Re substituting for W in WRh3 (P63/mmc) (25% Re) was studied in r²SCAN, where its unit-cell edge length a equals 5.457 Å, its c-axis length equals 4.339 Å, its average of the 12 shortest interatomic distances from the doping site equals 2.700 Å and its atomic volume change ΔΩ/Ω0 equals -0.361 %.
Within HSE06, AuAg3 (Cmcm) (remark: doubtful: it includes the strain energy of another functional's geometry) is found to have a heat of formation of -0.03 eV per atom.
AlIn2GaP3Sb (Pm) was studied in HSE06, where its VRH shear modulus G equals 38.26 GPa, its Young's modulus E in the Hill approximation equals 96.87 GPa, its formation energy referenced to the Amm2 phases of In3GaP3Sb and Al3GaP3Sb equals 5.445 meV per atom, its Poisson's ratio (Voigt–Reuss–Hill average) equals 0.266, its Vickers hardness (empirical model) equals 5.777 GPa and its longitudinal sound speed in the polycrystalline material equals 5.174 km/s.
Within r²SCAN, vanadium substituting for Nb in Nb2CSi (P63/mmc) (sublattice concentration 1/16) is found to have a unit-cell edge length a of 3.210 Å, a c-axis length of 12.34 Å, an average of the 3 shortest interatomic distances from the doping site of 2.105 Å and an atomic volume change ΔΩ/Ω0 of -1.166 %.
Within r²SCAN, the (110) surface of zinc-blende indium(III) phosphide (slab thickness = 18.7 Å) is found to have a CBM depth below vacuum of 4.09 eV. Measurements on it find an electron affinity of 4.4 eV ((110) face, derived from the photoelectric threshold).
Within GAM, Pb substituting for Na in NaTl2MnCl6 (I4/m) (sublattice concentration 1/5) is found to have a calculated maximum gap around the Fermi energy of 1.652 eV and a calculated energy separation between the highest filled and lowest empty states of 0.000 eV.
Within HLE16, kyanite (Al2SiO5) is found to have a calculated maximum gap around the Fermi energy of 6.730 eV and a calculated energy separation between the highest filled and lowest empty states of 6.730 eV. Measurements on Al2SiO5 (P-1) find a band gap of 9.4 eV (kyanite, 300 K, normal-incidence specular reflectance).
Within r²SCAN, the (110) surface of Y4AuAl3 (P4/mmm) (slab thickness = 10.1 Å) is found to have an average nearest-neighbor distance of 3.038 Å, a geometric slab thickness excluding atomic radii of 8.140 Å and a shortest interatomic distance d_min of 2.923 Å.